C2H6Zn (P21/c), at 1.5 gigapascals by rVV10 => volume 9 Å³/atom
intermetallic RuPt (P4/mmm) by BEEF-vdW => volume 15 Å³/atom
1T-GeI2, under biaxial strain of -0.75% in the (0001) plane by DFT (LDA) => volume 33 Å³/atom [experimental value: unstrained GeI2 (P-6m2): volume 32.94 Å³/atom (diffraction)]
lead zinc sulfide PbZnS2 (Pmn21) by DFT (r2SCAN) => volume 25 Å³/atom
calcium zirconium selenide Ca6ZrSe8 (Fm-3m), at 2 gigapascals by PBEsol0 => volume 25 Å³/atom
calcium gold arsenide Ca2AuAs (Fm-3m) by WC => volume 23 Å³/atom
scandium gallium nitride ScGaN2 (Cm), +1% uniaxial deformation along [010] by DFT (PBEsol) => volume 12 Å³/atom
InAl3Sb4 (I4/mmm) by DFT (r2SCAN) => volume 25 Å³/atom
Ba2CaSrNb2O9 (P-3m1) by DFT (PBEsol) => volume 15 Å³/atom
MnGa2Sn6 (P-62m) by AM05 (remark: not the ground state) => volume 22 Å³/atom
GaAl2B2As5 (R3m) by DFT (r2SCAN) => volume 19 Å³/atom
copper tin telluride Cu2SnTe3 (Imm2), under biaxial strain of +1% in the (010) plane by DFT (r2SCAN) => volume 29 Å³/atom
lanthanum aluminum oxide LaAlO3 (Imma) by DFT (PBEsol) => volume 11 Å³/atom [experimental value: LaAlO3 (Pm-3m): volume 11.11 Å³/atom (diffraction)]
cesium potassium cadmium oxide CsKCdO2 (C2/m) by DFT (r2SCAN) => volume 22 Å³/atom
intermetallic Cd2AgZn (P4mm) by AM05 => volume 18 Å³/atom
TaMo5 (Cmmm), +1% biaxial strain in the (001) plane by PET-OMAD-S (machine-learned potential) => volume 16 Å³/atom
Ag2HgGeTe4 (I-42m) by r2SCAN+SOC => volume 32 Å³/atom
lithium silver oxide Li7AgO4 (P-43m) by DFT (PBEsol) => volume 9 Å³/atom
NaLiIn2Te4 (I-4) by DFT (PBEsol) => volume 35 Å³/atom
cesium calcium phosphide CsCaP (P4/nmm), at 8 gigapascals by PET-MAD-S 1.6 (machine-learned potential) => volume 28 Å³/atom
α-Ta2C by DFT (r2SCAN) => volume 14 Å³/atom [experimental value: volume 13.77 Å³/atom (293 K, diffraction)]
BaBiPO6 (P312) by DFT (PBEsol) => volume 15 Å³/atom
intermetallic Zr4Cu (I4/mmm) by MACE-MPA-0 (machine-learned potential) => volume 21 Å³/atom
Cs2Na2OAt2 (I4/mmm) by PET-MAD-S 1.6 (machine-learned potential) => volume 38 Å³/atom
tungsten hafnium telluride WHf3Te8 (P-6m2) by rVV10 => volume 30 Å³/atom
intermetallic V2Mo3 (Fmmm) by DFT (r2SCAN) => volume 15 Å³/atom
In4AsSb3 (P3m1) by DFT (r2SCAN) => volume 34 Å³/atom
SrSnTe2 (R-3m) by DFT (r2SCAN) => volume 36 Å³/atom
Ruddlesden-Popper K3Zn2F7, under biaxial strain of +1.6% in the (100) plane by DFT (r2SCAN) => volume 15 Å³/atom [experimental value: unstrained K3Zn2F7 (I4/mmm): volume 14.54 Å³/atom (diffraction)]
Pt3AuAl8 (Pm-3m) by OFR2 => volume 17 Å³/atom
magnesium zirconium oxide MgZrO3 (R32) by PET-OMAD-S (machine-learned potential) => volume 12 Å³/atom
Mg2SeTe (P-4m2) by DFT (r2SCAN) => volume 30 Å³/atom